Shear modulus: calculated and measured

BaMgF4 (Cmc21): calculated: vdW-DF2 30 GPa; PBE0 31.6 GPa; DFT (PBEsol) 31.2 GPa; DFT (PBE) 28.3 GPa; DFT-LDA 35.6 GPa; r2SCAN0 35.6 GPa; r2SCAN meta-GGA 34 GPa; AM05 29.5 GPa | measured: 33.18 GPa (orthorhombic, 293 K, Hill average of measured single-crystal constants, ultrasonic pulse)
3C-SiC: calculated: r2SCAN meta-GGA 203 GPa; PBE0 202 GPa; HSE06+D3 207 GPa; DFT (PBEsol) 187.1 GPa; BEEF-vdW 191 GPa; HSE06 hybrid DFT 202 GPa; B3LYP 204 GPa; DFT-LDA 192.2 GPa | measured: 168 GPa (β, ZnS type)
cubic BaZrO3: calculated: r2SCAN0 107 GPa; r2SCAN+D4 102 GPa; PBE0 102 GPa; DFT (PBE) 92.72 GPa; r2SCAN meta-GGA 101 GPa; HSE06 hybrid DFT 102 GPa; WC 100.8 GPa; DFT (PBEsol) 98.28 GPa | measured: 103 GPa (cubic perovskite); 97.2 GPa (polycrystal, 96% dense, 298 K)
bcc Ti: calculated: r2SCAN meta-GGA 12.24 GPa; r2SCAN+rVV10 10.96 GPa; SevenNet-0 (machine-learned potential) 7.1 GPa | measured: 15.3 GPa (β (bcc), 1273 K, average computed from measured single-crystal constants)
Ti3AlC2 MAX phase: calculated: HSE06 hybrid DFT 148 GPa; PBE0 151 GPa; DFT (PBEsol) 135 GPa; r2SCAN meta-GGA 138.7 GPa; B3LYP 135 GPa; DFT (PBE) 128 GPa; revPBE 124 GPa; DFT-LDA 139 GPa | measured: 124 GPa (295 K, pulse-echo ultrasound)
Mo (Im-3m): calculated: HSE06 hybrid DFT 143.9 GPa; r2SCAN meta-GGA 126.8 GPa; rSCAN 123.1 GPa; DFT (PBE) 119 GPa; PBEsol+SOC 128.8 GPa; DFT-LDA 129 GPa; DFT (PBEsol) 126.4 GPa; PBE+D3 130 GPa | measured: 122 GPa (298 K)
Mg2GeO4 (Fd-3m): calculated: HSE06 hybrid DFT 109.7 GPa; r2SCAN meta-GGA 109 GPa; r2SCAN+U 109 GPa; SevenNet-0 (machine-learned potential) 88.72 GPa; rigid-ion Morse (force field) 85.22 GPa; DFT (PBEsol) 100.9 GPa; r2SCAN+rVV10 110 GPa; MACE-MPA-0 (machine-learned potential) 94.25 GPa | measured: 110 GPa (spinel, single crystal, 298 K)
rhombohedral Bi2Te3: calculated: DFT (PBE) 10.5 GPa; PBE0 10.4 GPa; r2SCAN0 12.8 GPa; DFT-LDA 24.7 GPa; DFT (PBEsol) 21.5 GPa; BEEF-vdW 9.56 GPa; r2SCAN meta-GGA 13 GPa; revTPSS 16.3 GPa | measured: 18 GPa (polycrystal, 300 K, resonant ultrasound)